Q: What does PBEsol give for trigonal ordered Ba₀.₅Ca₀.₅CuSi in P3̄m1?
A: The lattice constant a is 4.091 Å and the lattice constant c is 9.071 Å.

Task: estimate the r2SCAN result for Li substituting for Ti in tetragonal PbTiO3 in P4mm (1 in 6).
Answer: lattice constant a 3.804 Å, lattice constant c 4.589 Å, mean distance from the doped site to its 5 nearest neighbours 2.162 Å and change in volume per atom 0.208 %

Task: estimate the r2SCAN result for substitutional Al on the Ag site in delafossite silver indium oxide (substitution level 1/16).
Answer: lattice constant a 3.294 Å, lattice constant c 18.88 Å, mean distance from the doped site to its 2 nearest neighbours 1.799 Å and change in volume per atom 0.160 %

Task: estimate the PBEsol result for BaTb2PdO5 in P4/mbm.
Answer: lattice constant a 6.505 Å, lattice constant c 5.837 Å, density 8.628 g/cm³, mean distance to the nearest neighbour 2.184 Å and shortest distance between two atoms 1.985 Å
As measured, it has a = 6.575, c = 5.856 Å (diffraction).